Computed values

## RuAl in Pm-3m
r2SCAN meta-GGA results
E_form: -0.72 eV per atom
lab value: formation enthalpy = -124.1 kJ/mol (powder, direct synthesis calorimetry)

## RuB2 in Pmmn
RPBE//rev-vdW-DF2 results
remark: not checked against measurements; has imaginary modes
E_form: -0.29 eV per atom

## Ta4N5 in I4/m
optB86b-vdW on r²SCAN geometries results
E_form: -1.26 eV per atom

## zinc-blende CuBr
RPBE//rev-vdW-DF2 results
remark: not checked against measurements
E_form (from solid Cu and Br₂ gas): -0.23 eV per atom

## RuP3 in P-1
r²SCAN+rVV10//rev-vdW-DF2 results
remark: not checked against measurements
E_form (from solid Ru and black phosphorus): -0.61 eV per atom

## CuBr2 in C2/m
RPBE//rev-vdW-DF2 results
remark: not checked against measurements; has imaginary modes; open d shells are described poorly without a U
E_form (from solid Cu and Br₂ gas): -0.28 eV per atom

## orthorhombic IrSi
optB88-vdW//rev-vdW-DF2 in VASP results
E_form: -0.60 eV per atom
lab value: formation enthalpy = -129 kJ/mol

## WN in Pm-3m
RPBE on rescaled r²SCAN geometries results
E_form: -0.23 eV per atom
lab value: WN (δ, WC-type, P-6m2): formation enthalpy = -0.127 eV/atom (298 K)

## MoF6 in Pnma
RPBE//rev-vdW-DF2 results
remark: not checked against measurements; has imaginary modes
E_form: -2.45 eV per atom

## α-TiBr3
rev-vdW-DF2 results
remark: not checked against measurements; has imaginary modes; open d shells are described poorly without a U
E_form (from solid Ti and Br₂ gas): -1.48 eV per atom

## Zr2Zn in I4/mmm
optB88-vdW//rev-vdW-DF2 results
remark: not checked against measurements; has imaginary modes
E_form: -0.19 eV per atom

## TiP in P63/mmc
RPBE//rev-vdW-DF2 results
remark: not checked against measurements
E_form (from solid Ti and black phosphorus): -1.19 eV per atom

## WCl4 in C2/m
r²SCAN+rVV10//rev-vdW-DF2 results
remark: not checked against measurements; has imaginary modes
E_form: -1.11 eV per atom
lab value: formation enthalpy = -443 kJ/mol (298 K)

## hexagonal HfB2
RPBE//rev-vdW-DF2 results
remark: not checked against measurements
E_form: -0.98 eV per atom
lab value: formation enthalpy = -1.1607 eV/atom (AlB2 type, 298 K)

## RhI3 in C2/m
r²SCAN+rVV10//rev-vdW-DF2 results
remark: not checked against measurements
E_form (from solid Rh and I₂ gas): -0.66 eV per atom

## Hf3Si2 in P4/mbm
rev-vdW-DF2 results
E_form: -0.78 eV per atom